Computed values

compound, symmetry, system, functional, result, measured
Ti2Ag, "I4/mmm, no. 139", uniaxial strain ε = +1% along [100], EAM (force field), "strain energy 0.566 meV/atom; uniaxial stress (+ tensile, − compressive) 0.846 GPa", -
Rb2NaP, "P63/mmc, no. 194", +1.5% isotropic strain within the (0001) plane, HSE06, average volume per atom 34.7 Å3/atom, -
Al5P4As, "I-4m2, no. 119", pressure: 2 GPa, DD-RSH-CAM, calculated VBM–CBM gap 2.35 eV, -
NbVO5, Pmn21, +2.4% biaxial strain in the (001) plane, r2SCAN, distance from V to its farthest first-shell neighbor 1.743 Å; out-of-plane strain ε⊥ for the (001) orientation -1.879 %, -
Sn2GeSi, "R3m, no. 160", +3% isotropic strain within the (0001) plane, PET-OMAD-S (machine-learned potential), average volume per atom 28.9 Å3/atom, -
MgAg2SnS4, P-42m, -3% biaxial strain in the (001) plane, PET-OMat-S (machine-learned potential), average volume per atom 23.8 Å3/atom, -
BiSbSe2Te, P21/m, at 1 GPa, BEEF-vdW, average volume per atom 31.0 Å3/atom, -
Eu2Bi3, "Immm, no. 71", -, PBEsol, enthalpy of formation -0.76 eV/atom, -
Rh2ZnAl, Fm-3m, -, vdW-DF-cx, density of electronic states g(E) within roughly 0.2 eV on either side of the Fermi level 0.278 states/eV per atom; mean carrier speed at the Fermi energy 7.864 10⁵ m/s, -
RbBaHgBi, F-43m, -, r2SCAN, enthalpy of formation -0.73 eV/atom, -
CaPdBr5, C2/c, -, r2SCAN, density of electronic states g(E) within roughly 0.4 eV on either side of the Fermi level 0.125 states/eV per atom, -
Rb2NbSeCl5, I4mm, -, r2SCAN+D3(BJ)-ATM, calculated VBM–CBM gap 1.77 eV, -
MoSe2, "P63mc, no. 186", -, r2SCAN+rVV10, density 6.927 g/cm^3; mean NN distance 2.545 Å; lattice constant a 3.296 Å; c 12.94 Å; mean bond length between the Mo site and its 6 nearest neighbours 2.545 Å, MoSe2 (P63/mmc): density 6.9 g/cm³
ScInSe2, "R-3m, no. 166", -, r2SCAN50, average volume per atom 25.7 Å3/atom, -
beta-cristobalite SiO2, "I-42d, no. 122", +0.8% isotropic strain within the (001) plane, LDA, average volume per atom 14.9 Å3/atom, unstrained SiO2 (P3221): volume 12.55 Å³/atom (diffraction)
GaAlSSe2, "Cc, no. 9", -3% isotropic strain within the (001) plane, r2SCAN, average volume per atom 23.0 Å3/atom, -